Simulation summary

When unstrained CuGaSe2 (chalcopyrite, I-42d) is measured, a = 5.604, c = 11.089 Å and the density is 5.56 g/cm³. r²SCAN gives chalcopyrite CuGaSe2 (I-42d) (biaxial ε∥ = +1.5%, (110) plane) a lattice parameter along the a axis of 5.621 Å, a lattice parameter c of 11.27 Å, a crystallographic density Dx of 5.436 g/cm^3, an average nearest-neighbor distance ⟨dNN⟩ of 2.424 Å, a shortest Se nearest-neighbour distance of 2.419 Å and a longest center-to-vertex distance in the Se coordination polyhedron of 2.453 Å.
In the lab, TaNO (C2/m) shows a = 12.931, b = 3.874, c = 6.698 Å (powder X-ray diffraction, on the paper's own axes). r²SCAN gives TaNO (C2/m) (+1.2% biaxial strain in the (100) plane) a lattice parameter along the a axis of 12.96 Å, a length of lattice vector b of 3.903 Å, a lattice parameter c of 6.803 Å, a crystallographic density Dx of 8.586 g/cm^3, an average nearest-neighbor distance ⟨dNN⟩ of 1.948 Å and a shortest N nearest-neighbour distance of 1.903 Å.
Measurements on AlAsO4 (trigonal, P3121) find a density of 3.25 g/cm³ (298 K). r²SCAN gives AlAsO4 (Cmmm) a lattice parameter along the a axis of 5.993 Å, a length of lattice vector b of 6.338 Å, a lattice parameter c of 2.827 Å, a crystallographic density Dx of 5.130 g/cm^3 and an average nearest-neighbor distance ⟨dNN⟩ of 1.826 Å.
r²SCAN gives hexagonal YZnGa (P6_3mc) (at p = 4 GPa) a lattice parameter along the a axis of 4.327 Å, a lattice parameter c of 7.054 Å, a crystallographic density Dx of 6.505 g/cm^3, an average nearest-neighbor distance ⟨dNN⟩ of 2.669 Å, a shortest Y nearest-neighbour distance of 2.916 Å and a longest center-to-vertex distance in the Y coordination polyhedron of 3.527 Å.
HSE06 predicts that monoclinic NaICl2 (C2/c) (biaxial ε∥ = +2%, (001) plane) has a lattice parameter along the a axis of 15.44 Å, a length of lattice vector b of 4.395 Å, a lattice parameter c of 8.127 Å, a crystallographic density Dx of 2.790 g/cm^3, an average nearest-neighbor distance ⟨dNN⟩ of 2.620 Å and a shortest Na nearest-neighbour distance of 2.800 Å.
r²SCAN gives MgCu2SnSe3Te (Cm) a lattice parameter along the a axis of 8.369 Å, a length of lattice vector b of 8.343 Å, a lattice parameter c of 7.148 Å, a crystallographic density Dx of 5.183 g/cm^3, an average nearest-neighbor distance ⟨dNN⟩ of 2.485 Å and a β (conventional cell) of 125.4 degrees.
r2SCAN+D3(BJ) gives monoclinic SeS2 (C2) (+0.5% strain applied along the [010] axis) a lattice parameter along the a axis of 7.678 Å, a lattice parameter c of 4.593 Å, a crystallographic density Dx of 3.093 g/cm^3, an average nearest-neighbor distance ⟨dNN⟩ of 2.109 Å, a shortest Se nearest-neighbour distance of 2.234 Å and a longest center-to-vertex distance in the Se coordination polyhedron of 2.234 Å.
r²SCAN gives tetragonal Ti4Fe (I4/m) (biaxial ε∥ = +0.8%, (001) plane) a lattice parameter along the a axis of 7.205 Å, a lattice parameter c of 2.984 Å, a crystallographic density Dx of 5.302 g/cm^3, an average nearest-neighbor distance ⟨dNN⟩ of 2.556 Å, a shortest Ti nearest-neighbour distance of 2.556 Å and a longest center-to-vertex distance in the Ti coordination polyhedron of 2.984 Å.
r²SCAN gives tetragonal K2HgSiSe4 (I-42m) (-2.4% strain applied along the [001] axis) a lattice parameter along the a axis of 8.065 Å, a lattice parameter c of 6.694 Å, a crystallographic density Dx of 4.750 g/cm^3, an average nearest-neighbor distance ⟨dNN⟩ of 2.607 Å, a shortest K nearest-neighbour distance of 3.325 Å and a longest center-to-vertex distance in the K coordination polyhedron of 4.033 Å.
PBEsol gives TaMoIr2 (Cmmm) a lattice parameter along the a axis of 5.573 Å, a length of lattice vector b of 7.745 Å, a lattice parameter c of 2.794 Å, a crystallographic density Dx of 18.21 g/cm^3 and an average nearest-neighbor distance ⟨dNN⟩ of 2.765 Å.
r²SCAN gives SrCa5As3At3 (Cm) (at 6 GPa) a lattice parameter along the a axis of 7.418 Å, a length of lattice vector b of 12.85 Å, a lattice parameter c of 7.658 Å, a crystallographic density Dx of 5.495 g/cm^3, an average nearest-neighbor distance ⟨dNN⟩ of 2.938 Å and a mean distance between the arsenic site and the 6 closest atoms of 2.854 Å.
r²SCAN gives rhombohedral ZrNb3C3 (R3m) (at p = 1.5 GPa) a lattice parameter along the a axis of 3.171 Å, a lattice parameter c of 31.17 Å, a crystallographic density Dx of 7.452 g/cm^3, an average nearest-neighbor distance ⟨dNN⟩ of 2.217 Å, a shortest Zr nearest-neighbour distance of 2.273 Å and a longest center-to-vertex distance in the Zr coordination polyhedron of 2.273 Å.
r²SCAN predicts that cubic AuNiSb (F-43m) has a lattice parameter along the a axis of 6.032 Å, a crystallographic density Dx of 11.42 g/cm^3 and an average nearest-neighbor distance ⟨dNN⟩ of 2.612 Å.
r²SCAN predicts that tetragonal InAl2BN4 (P-42m) (biaxial ε∥ = +3%, (001) plane) has a lattice parameter along the a axis of 4.512 Å, a lattice parameter c of 4.141 Å, a crystallographic density Dx of 4.640 g/cm^3, an average nearest-neighbor distance ⟨dNN⟩ of 1.797 Å, a shortest B nearest-neighbour distance of 1.681 Å and a longest center-to-vertex distance in the B coordination polyhedron of 1.681 Å.
r²SCAN predicts that tetragonal Sr4Ir4CdInSi2 (I4mm) has a lattice parameter along the a axis of 6.163 Å, a lattice parameter c of 15.44 Å, a crystallographic density Dx of 7.945 g/cm^3 and an average nearest-neighbor distance ⟨dNN⟩ of 2.705 Å.
PBEsol predicts that monoclinic Nb2W (C2/m) has a lattice parameter along the a axis of 4.542 Å, a length of lattice vector b of 4.550 Å, a lattice parameter c of 5.372 Å, a crystallographic density Dx of 12.19 g/cm^3, an average nearest-neighbor distance ⟨dNN⟩ of 2.766 Å and a mean interatomic distance between tungsten and its 8 nearest neighbouring atoms of 2.772 Å.
r²SCAN predicts that Mo3Co (Pm-3n) has a lattice parameter along the a axis of 4.875 Å, a crystallographic density Dx of 9.939 g/cm^3, an average nearest-neighbor distance ⟨dNN⟩ of 2.510 Å and a mean interatomic distance between molybdenum and its 14 nearest neighbouring atoms of 2.833 Å.
Experiment gives Mn2N (phase not stated) at ambient pressure a density of 6.51 g/cm³ (X-ray). Experiment gives Mn2N (ζ, hP3, P63/mmc) at ambient pressure a = 2.83 Å. r²SCAN predicts that hexagonal Mn2N (P6_3/mmc) (at p = 6 GPa) has a lattice parameter along the a axis of 2.590 Å, a lattice parameter c of 8.724 Å, a crystallographic density Dx of 8.120 g/cm^3, an average nearest-neighbor distance ⟨dNN⟩ of 1.937 Å, a shortest N nearest-neighbour distance of 1.937 Å and a longest center-to-vertex distance in the N coordination polyhedron of 1.937 Å.
HSE06 gives cubic ordered Sc0.75Al0.25N (Pm-3m) (at p = 4 GPa) a lattice parameter along the a axis of 4.385 Å, a crystallographic density Dx of 4.290 g/cm^3, an average nearest-neighbor distance ⟨dNN⟩ of 2.193 Å, a shortest N nearest-neighbour distance of 2.193 Å, a longest center-to-vertex distance in the N coordination polyhedron of 2.193 Å and a relative volume variation of -1.710 %.
In experiments on CsCdCl3 (Pm-3m), a = 5.2 Å (diffraction). In experiments on CsCdCl3 (P63/mmc), the density is 3.96 g/cm³ (single crystal, measured density). r²SCAN gives cubic CsCdCl3 a lattice parameter along the a axis of 5.260 Å, a crystallographic density Dx of 4.013 g/cm^3, an average nearest-neighbor distance ⟨dNN⟩ of 2.848 Å, a shortest Cl nearest-neighbour distance of 2.630 Å and a longest center-to-vertex distance in the Cl coordination polyhedron of 2.630 Å.
r²SCAN predicts that orthorhombic SnPb3STeSe2 (Pmm2) (+2% strain applied along the [100] axis) has a lattice parameter along the a axis of 4.449 Å, a length of lattice vector b of 8.624 Å, a lattice parameter c of 6.296 Å, a crystallographic density Dx of 7.272 g/cm^3, an average nearest-neighbor distance ⟨dNN⟩ of 2.952 Å and an average Poisson strain of -0.760 %.
r²SCAN predicts that HfPtSi (F-43m) has a lattice parameter along the a axis of 6.063 Å, a crystallographic density Dx of 11.97 g/cm^3, an average nearest-neighbor distance ⟨dNN⟩ of 2.625 Å, a shortest Si nearest-neighbour distance of 2.625 Å and a longest center-to-vertex distance in the Si coordination polyhedron of 2.625 Å.
r²SCAN predicts that orthorhombic TaRuNiCu (Pmmm) (biaxial ε∥ = -2.4%, (001) plane) has a lattice parameter along the a axis of 3.417 Å, a length of lattice vector b of 3.698 Å, a lattice parameter c of 4.066 Å, a crystallographic density Dx of 13.07 g/cm^3, an average nearest-neighbor distance ⟨dNN⟩ of 2.517 Å and a shortest Cu nearest-neighbour distance of 2.517 Å.
r²SCAN gives Pd2Si3 (P63/mmc) (+1.2% uniaxial strain along [0001]) a lattice parameter along the a axis of 3.844 Å, a lattice parameter c of 12.34 Å, a crystallographic density Dx of 6.246 g/cm^3, an average nearest-neighbor distance ⟨dNN⟩ of 2.470 Å, a shortest Si nearest-neighbour distance of 2.440 Å and a longest center-to-vertex distance in the Si coordination polyhedron of 2.613 Å.